| Compound | Space group | Case | Functional | Result | observed |
|---|---|---|---|---|---|
| Fe5Co2Ni3 | P2/m | Pt substituting for Fe (site 2 of 3), 10% Pt | GGA-PBEsol | lattice constant a 4.318 Å; lattice constant b 2.495 Å; lattice constant c 10.32 Å; mean distance from the doped site to its 12 nearest neighbours 2.519 Å; change in volume per atom 2.587 % | - |
| D022 VNi3 | I4/mmm | - | GGA-PBEsol | lattice constant a 3.479 Å; lattice constant c 7.113 Å; density 8.758 g/cm³; mean distance to the nearest neighbour 2.460 Å; shortest distance between two atoms 2.460 Å | a = 3.522, c = 7.184 Å (diffraction) |
| NbWSe4 | P-6m2 | Se-site Sb (Sb_Se) (next to 3 Nb), 1/16 substitution | PBE+D3(BJ) | lattice constant a 3.310 Å; lattice constant c 13.01 Å; mean distance from the doped site to its 3 nearest neighbours 2.919 Å; change in volume per atom 0.420 % | - |
| SnSi4C5 | R3m | B substituting for C (site 4 of 5), 1 in 15 | GGA-PBE | lattice constant a 3.201 Å; lattice constant c 39.76 Å; mean distance from the doped site to its 4 nearest neighbours 1.980 Å; change in volume per atom 1.390 % | - |